r²SCAN+D3(BJ)+SOC gives InGa2Al3Sb6 (P3m1) (at 2 GPa) an average volume per atom of 28.7 Å³ per atom.

LAK gives AlTaTi2 (Fm-3m) an average volume per atom of 17.2 Å³ per atom.

DFT (PBEsol) predicts that BaSrZnAg (F-43m) has a lowest ω_opt(Γ) (< 0 if imaginary) of 56.60 cm^-1, a dimensionless electron–phonon coupling λel-ph of 0.479 and an electron mean free path λ (300 K) of 4.725 nm.

r2SCAN meta-GGA gives Cu (Fm-3m) (+2% uniaxial strain along [110], other dimensions held) an intrinsic resistivity at 300 K of 1.8 uOhm cm. When unstrained Cu (Fm-3m) is measured, the resistivity is 1.72 μΩ cm (bulk).

DFT (PBEsol) gives ZrHfSi (Ima2) an average volume per atom of 18.5 Å³ per atom.

DD-r²SCANH gives CaOCl (C2/m) a calculated minimum vertical band gap of 7.642 eV.

HSE06 hybrid DFT gives Al2GaAs2Sb (Imm2) (+3.6% biaxial strain in (010), no Poisson relaxation) a calculated minimum vertical band gap of 1.332 eV.

MACE-MPA-0 (machine-learned potential) predicts that Cd2Zn2S3Te (R3m) (-1% biaxial strain in the (0001) plane) has an average volume per atom of 24.9 Å³ per atom.

HSE06 hybrid DFT gives ordered Ti0.5Zr0.5Cu (P4mm) (using the HfZrCu2 cell parameters) a calculated bandgap of 0.00 eV.

HSE06 hybrid DFT predicts that W5Nb2 (R-3m) ((0001) in-plane biaxial strain of +0.5%) (remark: doubtful: differences from other cells or methods may come from unequal k-meshes, smearings or other settings; without LO-TO splitting) has a highest-frequency Γ mode without LO–TO splitting of 250 cm^-1.

HSE06 hybrid DFT predicts that Ga5FeLa (P4/mmm) (using the ScFeGa5 cell parameters) has a lowest ω_opt(Γ) (< 0 if imaginary) of 81.42 cm^-1.

r2SCAN meta-GGA gives In4PN2Sb (P-4m2) an average volume per atom of 22.0 Å³ per atom.

DSH predicts that Tl2MgCaCl6 (R-3) has a calculated minimum vertical band gap of 6.767 eV.

DFT (PBEsol) predicts that Sc4Pd4Ag3Au (Imm2) has an average volume per atom of 17.1 Å³ per atom.

r2SCAN meta-GGA predicts that ordered GeS0.2Se0.8 (C2/m) has a calculated bandgap of 0.00 eV.

DFT (PBEsol) predicts that L11 PdPt has a near-Fermi-level density of states (DOS, window half-width ≈ 0.2 eV) of 1.890 states/eV per atom and a Fermi-surface average of vF of 3.525 10⁵ m/s.

DFT (PBEsol) predicts that BiRb2CsF6 (R3) ((0001) in-plane biaxial strain of -0.5%) has a calculated minimum vertical band gap of 4.924 eV.

HSE06 hybrid DFT predicts that FeSb2 (I4/mcm) has an average volume per atom of 21.1 Å³ per atom. Experiment gives FeSb2 (Pnnm) a volume of 20.32 Å³/atom (diffraction).

r2SCAN meta-GGA gives In2CaCl4 (C2/m) (remark: doubtful) a hole effective mass (harmonic mean over directions) of 1.836 mₑ.

HSE06 hybrid DFT predicts that CdAlLa2 (P4/mmm) (using the La2InCd cell parameters) has a calculated bandgap of 0.00 eV.

HSE03 predicts that CdSc2S4 (P-42m) has an average volume per atom of 26.8 Å³ per atom.

DD-r²SCANH+SOC gives SrGeF6 (Fm-3m) ((111) in-plane biaxial strain of -2.4%) a calculated bandgap of 13.45 eV.

r²SCAN+SOC predicts that CaScRh2 (P4/mmm) (remark: doubtful) has a near-Fermi-level density of states (DOS, window half-width ≈ 0.2 eV) of 0.391 states/eV per atom and a Fermi-surface average of vF of 6.539 10⁵ m/s.

DFT (PBEsol) predicts that CuLa2Mg3 (Pmm2) has an average volume per atom of 25.0 Å³ per atom.